First-principles data

Within DFT-PBEsol, a neutral Zr vacancy in Zr2PdNiCu2Ga2 [P-4m2] (32-atom cell) is found to have an electronic density of states near the Fermi level (within about 0.4 eV) of 0.495 states/eV per atom.
wüstite (FeO) was studied in DFT-PBEsol, where its volume per atom equals 10 Å^3/atom. In experiments on FeO (Fm-3m), the volume is 10.12 Å³/atom (298 K, diffraction).
A Bi substitutional on Sn (BiSn) in Mg$_7$Sn [I4/mmm, tetragonal] (1 in every 9 substituted) was studied in TPSS (remark: doubtful: it includes the strain energy of another functional's geometry), where its substitution energy E$_{sub}$ equals 0.1 eV.
Within DFT-PBEsol, MnHfAs$_2$ [P$\bar{3}$m1, trigonal] is found to have a C$_{13}$ of 57.92 GPa, a C$_{33}$ of 119.5 GPa, a C$_{44}$ of 88.63 GPa, a largest local magnetic moment (spin contribution) of 3.207 μB and an isotropic Poisson ratio (VRH) of 0.228.
Ba2Sc2Au2Te3Se3 [Pm] was studied in PET-MAD-S 1.6 (machine-learned potential), where its formation energy per atom equals -1.4 eV atom⁻¹.
Within DFT (r2SCAN), In$_4$Al$_4$N$_2$AsP$_5$ [Imm2, orthorhombic] is found to have a formation energy per atom of -0.5 eV atom⁻¹.
A neutral Cd interstitial ($\mathrm{Cd_{i}}$) in Cd$_5$Hg$_2$ZnS$_8$ [P1, triclinic] (32-atom supercell, referenced to the pure elements) was studied in hybrid DFT (HSE06), where its formation energy equals 1.1 eV.
Within DFT-PBEsol, the (100) surface of SrAuZnSi$_2$ [I$\bar{4}$m2, tetragonal] (slab thickness = 8.5 Å) is found to have an electronic density of states near the Fermi level (within about 0.2 eV) of 0.358 states/eV per atom.
Within DFT (r2SCAN), a Cl substitutional on Se (ClSe) in Cu$_2$HgSnS$_2$Se$_2$ [Fmm2, orthorhombic] (12.5% Cl substitution) is found to have a total spin moment per cell of 1 μB and a largest local magnetic moment (spin contribution) of 0.164 μB.
Within DFT-PBEsol, AuSeO$_4$ [I$\bar{4}$, tetragonal] is found to have a volume per atom of 15 Å^3/atom.
A neutral Mo-site vacancy (VMo) (site 1 of 3) in Mo$_4$NiCuAl$_{10}$ [Pmmm, orthorhombic] (32-atom host supercell) was studied in DFT (r2SCAN), where its electronic density of states near the Fermi level (within about 0.4 eV) equals 0.354 states/eV per atom.
SnGeN$_2$ [Ima2, orthorhombic] was studied in DFT-PBEsol, where its mean high-frequency relative permittivity equals 10.35 and its n$_{avg}$ (long-wavelength limit, mean over directions) equals 3.216.